crystal & space group & case & theory & remark & result & measured \\
\hline
In$_2$BSb$_3$ & Imm2, no. 44 & uniaxially strained by +2.4% along [001] & PET-MAD-S 1.6 (machine-learned potential) & - & strain-induced change in total energy 3.157 meV/atom; stress along the uniaxial loading direction (positive for tension) 1.474 GPa & - \\
In$_2$PCl & R3m, no. 160 & - & rev-vdW-DF2 & - & m$_e$* 0.20 m0 & - \\
gamma-GaSe & R3m & +1.5% biaxial strain in the (0001) plane & PET-OMat-S+D3(BJ) (machine-learned potential) & - & strain-induced change in total energy 3.636 meV/atom; half-trace of the in-plane stress tensor (compression negative) 1.557 GPa & - \\
Ge4TeSe3 & R3m & at 2 GPa & PBEsol & without LO-TO splitting & highest phonon wavenumber at q = 0 (without LO–TO splitting) 154 1/cm & - \\
KNbO$_2$S & P4mm, no. 99 & - & PBE & - & ε$_s$ 219.4 & - \\
Ga5P2As2Sb & I-4m2 & - & PET-OMAD-S (machine-learned potential) & - & mean atomic volume 22.7 Å^3/atom & - \\
sodium telluride (Na$_2$Te) & P6$_3$/mmc, no. 194 & - & PET-OMat-S (machine-learned potential) & - & mean atomic volume 28.4 Å^3/atom & Na2Te (Fm-3m): volume = 32.60 Å³/atom (diffraction) \\
Ge$_2$Bi$_3$SbTe$_8$ & - & two-dimensional crystal, +3% in-plane biaxial strain & PBEsol & - & strain-induced change in total energy 12.39 meV/atom; average in-plane stress (tensile positive) 2.805 N/m & - \\
indium gallium aluminum phosphide (InGaAlP$_3$) & Imm2, no. 44 & - & PBE+D3 & doubtful: it includes the strain energy of another functional's geometry & ΔH$_f$ -0.43 eV/atom & - \\
Sr-Pt-Bi compound SrPtBi & P-6m2, no. 187 & under an applied pressure of 2 GPa & MACE-MPA-0 (machine-learned potential) & - & mean atomic volume 27.0 Å^3/atom & - \\
Al$_3$PAs$_2$ & P3m1, no. 156 & - & r²SCAN & - & harmonic mean of the directional hole effective masses 0.294 m0 & - \\
TiTaWVC$_2$ & Pm, no. 6 & - & PBEsol & - & DOS within ~0.4 eV of E$_F$ 0.485 states/eV per atom & - \\
HfTi2VO8 & Pm & +2.4% uniaxial strain along [100] & r2SCAN+D3(BJ)-ATM & - & maximum local spin moment 0.786 μ_B & - \\
gallium selenide (Ga$_2$Se$_3$) & P6$_1$22, no. 178 & - & r²SCAN & - & calculated minimum vertical band gap 1.683 eV & Ga2Se3 (α, sphalerite, F-43m): smallest direct gap = 2.1 eV \\
wurtzite InN & P63mc & -0.75% biaxial strain in the (10-10) plane & GFN1-xTB (tight binding) & - & lowest zone-centre optic mode frequency (negative when imaginary) 67.17 1/cm & - \\
ZrTaGe2 & #71 & - & PW91 & - & calculated VBM–CBM gap 0.00 eV & - \\